As measured, TaSn2 (Fddd) has a volume of 22.04 Å³/atom (diffraction).
Q: What does PET-OMat-S (machine-learned potential) give for the Ta-Sn compound TaSn₂ (space group I4/mcm)?
A: The volume is 23 Å³ per atom.

Task: estimate the GGA-PBEsol result for Mg₂LaGdSc₄Pt₄ (space group C2/m).
Answer: bulk modulus 81 GPa

Task: estimate the HSE06 hybrid DFT result for BaAg₂Te₂ (barium silver telluride) (space group I4/mmm).
Answer: lattice constant a 4.430 Å, lattice constant c 15.02 Å, density 6.851 g/cm³ and mean distance to the nearest neighbour 3.054 Å

Task: estimate the B3PW91 result for Cd₆SeTe₅ (space group P4̄m2) (on the lattice of Hg6SeTe5).
Answer: calculated band gap 1.7 eV

Q: What does AM05 give for Mg3STe2 (space group Imm2)?
A: The formation energy is -1.0 eV per atom.

In the lab, MgO2 (Pa-3) shows an optical gap of 4.41 eV (nanostructure, UV-Vis absorption).
Q: What does TASK give for MgO2 (space group Pa-3) (-3% biaxial strain in the (001) plane)?
A: The calculated smallest direct gap is 5.400 eV.

Q: What does GGA-PBEsol give for half-Heusler HfPtPb (remark: doubtful)?
A: The static dielectric constant is 24.

Q: What does vdW-DF3-opt1 give for the Ca-Ni-Al compound CaNi₃Al₂ (space group P6/mmm)?
A: The volume is 15 Å³ per atom.